First-principles data

Experimentally, Sc2Si2O7 (C2/m) has a volume of 11.47 Å³/atom (diffraction). We ran PET-OMat-S (machine-learned potential) on thortveitite (Sc2Si2O7) and found that its volume is 12 Å³/atom.
When unstrained NiSi (Pnma) is measured, the volume is 12.09 Å³/atom (diffraction). When B31 NiSi (uniaxial strain ∥ [001]: +2.4%) is calculated with DFT (r2SCAN), the volume is 12 Å³/atom.
When MgAgP (space group Pnma) (+3% biaxial strain in the (001) plane) is calculated with revPBE+D3, the volume is 18 Å³/atom.
When In5Sb4Bi (space group R3m) (+0.8% biaxial strain in the (0001) plane) is calculated with DFT-PBEsol, the volume is 36 Å³/atom.
As measured, MnSiO3 (P-1) has a volume of 11.60 Å³/atom (diffraction). When MnSiO3 (space group No. 148) is calculated with rigid-ion Morse (force field), the volume is 10 Å³/atom.
We ran DFT-PBE on PbSi3C2Ge2 (space group No. 38) and found that its volume is 18 Å³/atom.
As measured, Sn (I41/amd) has a volume of 27.06 Å³/atom (298 K, diffraction). We ran PET-MAD-S 1.6 (machine-learned potential) on BC8 Sn and found that its volume is 32 Å³/atom.
When the Fe-Pd compound FePd (space group No. 221) is calculated with DFT-PBE (remark: not the ground state), the volume is 14 Å³/atom.